Simulation summary

Within PET-OMAD-S (machine-learned potential), ZrTa$_5$C$_6$ (space group #10) is found to have an average volume per atom of 11 A^3/atom.

Within PBE, HgZnSe$_2$ (space group #156) (under biaxial strain of +1.6% in the (0001) plane) is found to have an average volume per atom of 28 A^3/atom.

Within LDA, Pb$_3$HfF$_{10}$ (space group #47) is found to have an average volume per atom of 13 A^3/atom.

In$_2$PAs (space group #160) (under biaxial strain of -2.4% in the (0001) plane) was studied in PET-OMAD-S (machine-learned potential), where its average volume per atom equals 26 A^3/atom.

TiV$_4$Mo (space group #216) (ε_[001] = -0.8%, uniaxial) was studied in CHGNet 0.3.0 (machine-learned potential), where its average volume per atom equals 14 A^3/atom.

Within PBEsol, MgVAsO$_6$ (space group #8) (ε_[001] = +1.5%, uniaxial) is found to have an average volume per atom of 13 A^3/atom.

Within PBE+D4, In$_2$AsSb (space group #115) is found to have an average volume per atom of 32 A^3/atom.

Li$_2$TaVO$_6$ (space group #146) was studied in PBE, where its average volume per atom equals 11 A^3/atom.

Within SevenNet-0 (machine-learned potential), TaNbP$_2$ (space group #44) (Imm2 ordering, 50% unlike pairs) is found to have an average volume per atom of 16 A^3/atom.

Within revPBE, RuCo$_2$NiSi$_8$ (space group #12) (under biaxial strain of -0.5% in the (010) plane) is found to have an average volume per atom of 14 A^3/atom.

LuGaO$_3$ (space group #194) (ε_[1-100] = -1.2%, uniaxial) was studied in PBEsol, where its average volume per atom equals 12 A^3/atom.

Within PET-OMAD-S (machine-learned potential), LaSiGeTaO$_8$ (space group #119) (under biaxial strain of +1.5% in the (100) plane) is found to have an average volume per atom of 13 A^3/atom.

As measured, unstrained Cu (Fm-3m) has a volume of 11.81 Å³/atom (diffraction). hcp Cu (space group P63/mmc) (+1% biaxial strain in the (0001) plane) was studied in PET-OMAD-S (machine-learned potential), where its average volume per atom equals 11 A^3/atom.

PbZrO$_2$Se (space group #123) (at p = 7.5 GPa) was studied in PBEsol, where its average volume per atom equals 17 A^3/atom.

Hf2S3Se (space group P3m1) was studied in r²SCAN+rVV10, where its average volume per atom equals 23 A^3/atom.

Within r2SCAN, Ti$_3$VSi$_2$Ge$_2$ (space group #47) is found to have an average volume per atom of 15 A^3/atom.

In2Al2BAs5 (space group Cm) (-2% biaxial strain in the (001) plane) was studied in PBEsol, where its average volume per atom equals 22 A^3/atom.

When unstrained SiO2 (P63/mmc) is measured, the volume is 15.23 Å³/atom (diffraction). high tridymite (SiO$_2$) (under biaxial strain of -1% in the (0001) plane) was studied in CHGNet 0.3.0 (machine-learned potential), where its average volume per atom equals 17 A^3/atom.

Within PET-OMat-S (machine-learned potential), Sb$_6$Al$_2$N$_7$P (space group #8) is found to have an average volume per atom of 17 A^3/atom.

In the lab, unstrained AuCu (P4/mmm) shows a volume of 14.39 Å³/atom (diffraction). AuCu I (under biaxial strain of +0.5% in the (001) plane) was studied in r2SCAN, where its average volume per atom equals 15 A^3/atom.

Within PBEsol, AuPbO$_2$ (space group #194) (ε_[0001] = -0.8%, uniaxial) is found to have an average volume per atom of 18 A^3/atom.

Within PET-OMat-S (machine-learned potential), InGa$_3$N$_2$As$_2$ (space group #38) is found to have an average volume per atom of 18 A^3/atom.

Within LDA, B4As3Sb (space group Cm) (-2% biaxial strain in the (001) plane) is found to have an average volume per atom of 14 A^3/atom.

TiMo$_2$SnS$_8$ (space group #12) was studied in SevenNet-0 (machine-learned potential), where its average volume per atom equals 21 A^3/atom.

Within PBE, CdZnO2 (space group P-4m2) (-0.75% uniaxial strain along [100]) is found to have an average volume per atom of 14 A^3/atom.

In experiments on CdP2 (Pna21), the volume is 23.07 Å³/atom (diffraction). CdP$_2$ (space group #205) was studied in PET-MAD-S 1.6 (machine-learned potential), where its average volume per atom equals 21 A^3/atom.

Cs$_3$Na$_2$Br$_5$ (space group #139) was studied in PBE, where its average volume per atom equals 43 A^3/atom.

In experiments on Si3N4 (P63/m), the volume is 10.39 Å³/atom (200 K, diffraction). Within PBEsol+D3, willemite-II Si3N4 (space group I-43d) is found to have an average volume per atom of 10 A^3/atom.

Within bond-order (force field), Cd2SeTe (space group P3m1) (at 4 GPa) is found to have an average volume per atom of 28 A^3/atom.

Experimentally, Sn (I41/amd) has a volume of 27.05 Å³/atom (diffraction). Within PET-OMAD-S (machine-learned potential), simple cubic Sn is found to have an average volume per atom of 28 A^3/atom.

Within SevenNet-l3i5+D3(BJ) (machine-learned potential), HfZr2TiO8 (space group Pm) (-1.5% biaxial strain in the (001) plane) is found to have an average volume per atom of 20 A^3/atom.

MgZnO$_2$ (space group #156) (P3m1 ordering, 17% unlike pairs) was studied in MACE-MPA-0+D3(BJ) (machine-learned potential), where its average volume per atom equals 12 A^3/atom.